Calculated properties

r²SCAN+rVV10 predicts that KIBrCl [#12] has a formation energy of -1.15 eV per atom.
vdW-DF3-opt2 gives BiTeI [P3m1] a formation energy of -0.35 eV per atom. Measurements on BiTeI (P3m1) find a formation enthalpy of -82.58 kJ/mol, or -0.2853 eV/atom (298 K, EMF data of Aliev and Babanly 2008).
r2SCAN meta-GGA gives SrPt4Ge4 [#87] a formation energy of -0.55 eV per atom.
r2SCAN meta-GGA predicts that Th2Be2AlSi [#187] has a formation energy of -0.45 eV per atom.
r2SCAN meta-GGA predicts that MgNpO4 [#65] has a formation energy of -3.04 eV per atom.
r2SCAN meta-GGA gives CaSc2 [#139] a formation energy of 0.16 eV per atom.
HSE06+D3 predicts that GaSeBr [#160] has a formation energy of -0.81 eV per atom.
HSE06 hybrid DFT predicts that GaAlO3 [#155] has a formation energy of -2.53 eV per atom.
r²SCAN+rVV10 gives NbO2(ClO2) [Cc] a formation energy of -1.54 eV per atom.
r²SCAN+U gives CdNiO2 [R-3m] a formation energy of -1.21 eV per atom.
r²SCAN+rVV10 predicts that LiCu3Be(BF4)F8 [#1] has a formation energy of -2.52 eV per atom.
r²SCAN+rVV10 gives Bi3O2SCl3 [#6] a formation energy of -1.23 eV per atom.
HSE06 hybrid DFT predicts that SrGa2Sn4 [#6] has a formation energy of -0.24 eV per atom.
r2SCAN meta-GGA predicts that HBr phase III [#36] has a formation energy of -0.27 eV per atom.
r²SCAN+rVV10 gives wurtz-kesterite Ag2ZnSiS4 a formation energy of -0.60 eV per atom.
r2SCAN meta-GGA predicts that Gd2NF3 [#115] has a formation energy of -3.46 eV per atom.